Computed values

When ScMn5Sn2C2 (space group I4/mmm) is calculated with PBE, the V/N is 14.0 Å³ per atom.
When trigonal Ge3Pb2C3 (space group #156) is calculated with PBE, the V/N is 17.6 Å³ per atom.
We ran PET-OMat-S (machine-learned potential) on hexagonal Pb3Si (space group #186) and found that its K0 is 28 GPa.
When monoclinic Ga3InO6 (space group #8) is calculated with PBE, the average nearest-neighbor distance at the 4-coordinate In site is 2.032 Å.
We ran GW (G0W0@PBE) on cubic SrTiO3 (space group Pm-3m) (+1% uniaxial strain along [110]) and found that its calculated band-gap energy is 3.27 eV. Experimentally, unstrained SrTiO3 (perovskite, Pm-3m) has a band gap of 3.25 eV (ellipsometry).
When fcc Cu is calculated with PBE, the elastic tensor component C44 is 77.16 GPa. As measured, it has a C44 of 75.7 GPa (single crystal, 298 K).
When trigonal Cu2InScO4 (space group #164) is calculated with PBEsol, the V/N is 13.1 Å³ per atom.
We ran PBE on hexagonal NaLiBa2As2 (space group #189) and found that its crystallographic density Dx is 4.252 g/cm^3, its mean NN distance is 3.118 Å, its cell length a is 8.049 Å, its c lattice constant is 9.490 Å and its average nearest-neighbor distance at the 9-coordinate As site is 3.254 Å.
We ran SevenNet-l3i5 (machine-learned potential) on tetragonal LaNO4 (space group #141) and found that its heat of formation is -1.45 eV/atom.
We ran PET-OMAD-S (machine-learned potential) on antifluorite Rb2Se (space group #225) (under an applied pressure of 2 GPa) and found that its V/N is 37.8 Å³ per atom. When Rb2Se (Fm-3m) at ambient pressure is measured, the volume is 42.97 Å³/atom (diffraction).
We ran r2SCAN+D3(BJ) on rhombohedral TaSSe (space group #160) and found that its heat of formation is -1.09 eV/atom.
We ran PBE on trigonal MgZnO2 (space group #156) and found that its V/N is 12.3 Å³ per atom.
When orthorhombic Sr2BiNbO6 (space group #25) is calculated with PBEsol, the calculated minimum direct band gap is 2.033 eV.
We ran PBE+D3(BJ) on monoclinic MgSn3O4 (space group #8) (remark: without LO-TO splitting) and found that its highest optical phonon frequency at Γ is 562 cm^-1.
We ran r2SCAN on tetragonal Ba3SnTi2O9 (space group #123) (under an applied pressure of 15 GPa) (remark: doubtful) and found that its direction-averaged hole mass mh (harmonic mean) is 1.339 m0.
We ran PBEsol on rhombohedral NaGeI3 (space group #160) and found that its V/N is 40.5 Å³ per atom.
We ran PBEsol on C11b Zr2Pd and found that its crystallographic density Dx is 8.233 g/cm^3, its mean NN distance is 2.871 Å, its cell length a is 3.315 Å, its c lattice constant is 10.61 Å and its average nearest-neighbor distance at the 14-coordinate Zr site is 3.142 Å. In the lab, it shows a = 3.299, c = 10.88 Å (C11b). In the lab, Zr2Pd (amorphous) shows a density of 7.97 g/cm³ (melt-spun metallic glass, nominal composition).
We ran PBEsol on a 2D slab of WMoSe4 (uniaxial Δa/a0 = +2.25%, with a the shortest lattice vector) and found that its transverse in-plane strain ε_trans is -0.448 %.
We ran PW91 on Mn2ReCSn (space group P4/mmm) (+1% biaxial strain in the (001) plane) and found that its DOS within ~0.2 eV of EF is 0.739 states/eV per atom, its spin polarization around the Fermi energy is -7.61 % and its largest local spin magnetic moment μ_spin is 1.591 μ_B.
When ScBi2AlO6 (space group R3) (+3% biaxial strain in the (0001) plane) is calculated with PBE, the direction-averaged hole mass mh (harmonic mean) is 2.484 m0, the strain energy per atom is 19.09 meV per atom and the mean in-plane stress σ∥ (positive = tensile) is 7.754 GPa.
When rhombohedral NaInO2 (space group #166) (-2% uniaxial strain parallel to [11-20]) is calculated with MACE-MPA-0 (machine-learned potential), the strain energy per atom is 2.841 meV per atom and the σ_uniaxial (tensile > 0) is -3.577 GPa.
When orthorhombic PdAg7 (space group #25) is calculated with MACE-MPA-0 (machine-learned potential), the K0 is 88 GPa.
We ran PBEsol on Ni2Pt2GeSi3 (space group Pm) and found that its calculated band-gap energy is 0.00 eV.
We ran r2SCANh on tetragonal Cu2InAlSe4 (space group #82) (+3% uniaxial strain parallel to [100]) (remark: doubtful: it includes the strain energy of another functional's geometry) and found that its strain energy per atom is 1.976 meV per atom.
When monoclinic GaAlS3 (space group #9) is calculated with PBE+D3(BJ), the calculated minimum direct band gap is 2.275 eV.
We ran SCAN on α-GeTe (under an applied pressure of 1.5 GPa) and found that its V/N is 25.8 Å³ per atom. As measured, GeTe (Fm-3m) at ambient pressure has a volume of 27.27 Å³/atom (diffraction).
We ran SCAN on monoclinic Zn2Ge2AsP3 (space group #5) (under an applied pressure of 4.5 GPa) and found that its me* is 0.36 m0.
When YBCO (YBa2Cu3O7) (+1% biaxial strain in the (001) plane) is calculated with PBEsol, the DOS within ~0.4 eV of EF is 0.332 states/eV per atom, the strain energy per atom is 2.449 meV per atom and the mean in-plane stress σ∥ (positive = tensile) is 2.985 GPa.
We ran PBE+U on orthorhombic HMnO2 (space group #62) (from an orthorhombic Pmc2_1 starting model) (remark: not the ground state) and found that its magnetic moment is 1.00 μB/atom.
We ran HSEsol on chalcopyrite CuInSe2 (space group I-42d) and found that its calculated minimum direct band gap is 0.523 eV. As measured, it has a band gap of 1.04 eV (chalcopyrite, single crystal, 300 K, spectroscopic ellipsometry).
When TaNbC (space group Pm) is calculated with PBEsol (remark: doubtful: it includes the strain energy of another functional's geometry), the heat of formation is -0.61 eV/atom.
We ran PET-OMAD-S (machine-learned potential) on Ta2Nb3C5 (space group Amm2) (remark: without LO-TO splitting) and found that its highest optical phonon frequency at Γ is 555 cm^-1.